Computed values

formula, symmetry, system, method, remark, result, expt.
tetragonal LiO₂Y, "I4₁/amd, No. 141", -, HSE06, -, calculated band gap 5.91 eV, -
HO₅SeSm, "P1̄, No. 2", -, r²SCAN+rVV10, -, E_ST(h⁺) 1.16 eV; self-trapped hole level depth 2.54 eV, -
Ti7MoN8, Immm, -, r2SCAN, -, formation enthalpy -1.74 eV atom⁻¹, -
C₅ClFY₂Zr₄, "R3m, No. 160", -, HSE06, -, calculated band gap 0.00 eV, -
C₂La₂N, "C2/m, No. 12", -, r²SCAN+rVV10, -, formation enthalpy -0.79 eV atom⁻¹, -
Ta2FeOsAl2, P21/m, -, r2SCAN, -, bulk elastic modulus 216 GPa, -
S₅TeW₃, "Cm, No. 8", elements: metals, r²SCAN+rVV10, -, minimum site-exchange energy of two unlike atoms 9.34 eV, -
sodium hydroxide, "P2₁/m, No. 11", -, r²SCAN+rVV10, -, V/N 9.7 Å³ per atom, volume 10.98 Å³/atom (diffraction)
ZnPSe2S, P-1, -, "HSE06 (on a learned potential's structures, which DFT didn't relax again where its forces were small, with any size correction from that potential's own relaxations, and in HSE06's lattice)", here with no correction for the supercell's size, V_Zn hopping barrier E_mig for the easiest percolating pathway at the HSE06 level 0.14 eV, -
B20 AlPt, "P2₁3, No. 198", -, r2SCAN, -, mass per unit volume 12.70 g/cm^3; energy of cohesion 5.75 eV atom⁻¹; DOS(E_F) 0.143 per eV per atom, density 12.8 g/cm³ (X-ray)
(101̄0) In₃₄N₃₆W surface, "P3, No. 143", -, r2SCAN, may be polar, surface energy σ 1.58 J m-2, -
BaLuYSn2Se, Pmmn, (001) surface, r²SCAN+rVV10, -, E_vac − E_F 1.44 eV, -